{"compound": "bcc sodium(111)", "system": "19.3 Å thick layer", "method": "r²SCAN", "electron work function [eV]": 2.62, "experimental value": "Na (Im-3m): work function 2.75 eV"}